Simulation summary

Rh5B4 (P6_3/mmc), (10-10) biaxial strain, ε = +2.4% / DFT-r2SCAN / energy relative to the unstrained cell: 11.58 meV/atom / mean in-plane stress, positive in tension: 7.179 GPa
NaICl2 (R-3m) / LDA+SOC / hole mass (harmonic mean over directions): 1.381 m_e
wurtzite mercury(II) telluride, (11-20) biaxial strain, ε = +0.75% / DFT (LDA) / volume: 33.9 Å³/atom; vs experimental value: unstrained HgTe (F-43m): volume = 34.01 Å³/atom (diffraction)
InGaO3 II, +1% axial strain in the [0001] direction / SevenNet-0 (machine-learned potential) / volume: 12.0 Å³/atom; vs experimental value: unstrained InGaO3 (P63/mmc): volume = 11.42 Å³/atom (diffraction)
lithium hexafluorophosphate (R-3), (0001) biaxial strain, ε = +3% / PBE+D4 / energy relative to the unstrained cell: 0.664 meV/atom / mean in-plane stress, positive in tension: 0.931 GPa
WVSb2 (P-6m2) / MACE-MPA-0 (machine-learned potential) (remark: doubtful: it relaxed to a cell whose proportions differ from the given one's by over 8%) / lowest optical phonon at the zone centre (negative if imaginary): 110.6 cm⁻¹
CdMgC2S6 (R-3), (0001) biaxial strain, ε = +1% / DFT-PBE / mean electron effective mass: 0.52 m_e
Ag3AsS3 (R3c) / TPSS / hole mass (harmonic mean over directions): 0.557 m_e
HMnO2 (Cmcm) / DFT-r2SCAN / net magnetic moment: 1.00 μB/atom
RuPBr (P-6m2), P = 1 GPa / rVV10 / lattice constant a: 3.448 Å / lattice constant c: 12.08 Å / density: 5.659 g/cm³ / mean distance to the nearest neighbour: 2.567 Å / shortest distance from Br to its first shell of neighbours: 2.729 Å / longest distance from Br to its first shell of neighbours: 2.729 Å
YMoSe3 (P3m1), (0001) biaxial strain, ε = +2.4% / PBE+D3(BJ) / lattice constant a: 4.039 Å / lattice constant c: 9.310 Å / density: 5.324 g/cm³ / mean distance to the nearest neighbour: 2.566 Å / shortest distance from Mo to its first shell of neighbours: 2.430 Å / longest distance from Mo to its first shell of neighbours: 2.464 Å
Ge2PBr, two-dimensional crystal, uniaxially strained by -2.4% along a shortest lattice vector / DFT-PBE / ionization energy: 5.49 eV
AlBP2 (P-3m1), constrained to the AlBAs2 lattice / PBE+D3(BJ) / density of states within about 0.2 eV of the Fermi level: 0.342 states/eV per atom
24R-carborundum (R3m), (0001) biaxial strain, ε = +1.2% / MEAM (force field) / energy relative to the unstrained cell: 5.014 meV/atom / mean in-plane stress, positive in tension: 6.373 GPa
V13Cu3 (P4/mmm) / DFT (LDA) / volume: 12.4 Å³/atom
CoCu (C2/m), +1.6% uniaxial strain along [100], other dimensions held / DFT-PBE (remark: doubtful: the average over energy may be far from the value at the Fermi level itself, and can even change the other way) / density of states within about 0.2 eV of the Fermi level: 1.019 states/eV per atom / mean Fermi velocity: 2.547 10⁵ m/s / spin polarisation near the Fermi level: -67.04 %
In2Ga2P3Sb (Amm2), +3% biaxial strain in the (010) plane / DFT-PBEsol / volume: 25.8 Å³/atom
Cu2CdSnO4 (P-3m1) / MACE-MPA-0 (machine-learned potential) / shear modulus (Hill average): 25.07 GPa / Young's modulus (Hill average): 69.36 GPa / elastic constant C11: 130.3 GPa / elastic constant C12: 58.37 GPa / elastic constant C13: 83.04 GPa / elastic constant C33: 235.2 GPa
GeTiO4 (Cmmm) / rigid-ion Morse (force field) / volume: 9.9 Å³/atom
BiScS3, two-dimensional crystal / DFT-PBEsol / ionization energy: 6.52 eV
dyscrasite (Ag3Sb) (Pmm2), uniaxial ε_[001] = +2%, ε_⊥ = 0 / DFT (LDA) / density of states within about 0.2 eV of the Fermi level: 0.299 states/eV per atom / mean Fermi velocity: 9.046 10⁵ m/s
PbSi2CGe2 (Imm2) / DFT (LDA) / lowest optical phonon at the zone centre (negative if imaginary): 97.08 cm⁻¹
PtFeCo3Ni3 (P4mm), (001) biaxial strain, ε = -1% / DFT-PBE / strain normal to the (001) plane: 1.217 %
ReAg2Cl6 (R-3) / HSEsol (remark: not the ground state) / largest spin moment on one atom: 1.851 μB